Computed values

Within DD-RSH-CAM, C6H2F4 (P2_1/c) (at 2 GPa) is found to have a calculated band-gap energy of 6.92 eV.
Within PBEsol+DMFT, TaPt2Pd (Pmmn) is found to have a calculated band-gap energy of 0.00 eV.
Within hybrid DFT (HSE06), Hf2Pt6B (Fm-3m) is found to have a calculated band-gap energy of 0.00 eV.
L10 CoPt (P4/mmm) (+0.5% uniaxial strain along [001]) was studied in DFT (r2SCAN), where its calculated band-gap energy equals 0.00 eV. Experimentally, unstrained CoPt (phase not stated) has a band gap of 0 eV (metallic, no gap).
Within DFT (r2SCAN), AgFe2SbTe4 (Aem2) (+2.4% biaxial strain in the (001) plane) (remark: doubtful: it relaxed to a cell whose proportions differ from the given one's by over 8%) is found to have a calculated band-gap energy of 0.00 eV.
Na2ScBiSe2S2 (P2/m) (+1.5% biaxial strain in the (001) plane, other dimensions held) was studied in LC-ωPBE, where its calculated band-gap energy equals 6.65 eV.
Lu8O8H7F (R3m) (at 5 GPa) was studied in DFT-PBEsol, where its calculated band-gap energy equals 2.83 eV.
Within hybrid DFT (HSE06), Sc2FeAlC (P4/mmm) is found to have a calculated band-gap energy of 0.00 eV.
Sc2O3 (R-3) was studied in DFT-PBEsol, where its calculated band-gap energy equals 4.10 eV. Experiment gives Sc2O3 (Ia-3) an optical gap of 5.65 eV (polycrystal, Tauc analysis of the UV absorption edge).
Hf6SnSi (Pm-3) (on the lattice of Hf6WSi) was studied in r²SCAN+rVV10, where its calculated band-gap energy equals 0.00 eV.
Within hybrid DFT (HSE06), PdNiSn (P-62m) is found to have a calculated band-gap energy of 0.00 eV.
Ta4B3P (R-3m) was studied in hybrid DFT (HSE06), where its calculated band-gap energy equals 0.00 eV.
Mg4Te2I3Br (Cm) was studied in HISS, where its calculated band-gap energy equals 2.58 eV.
MgHg2S3 (Cc) was studied in r²SCAN+D4, where its calculated band-gap energy equals 1.06 eV.
Within DFT (r2SCAN), SrCaSiO4 (Cmcm) is found to have a calculated band-gap energy of 4.79 eV.
Within optB86b-vdW, In5Ga3P8 (C2/m) is found to have a calculated band-gap energy of 0.00 eV.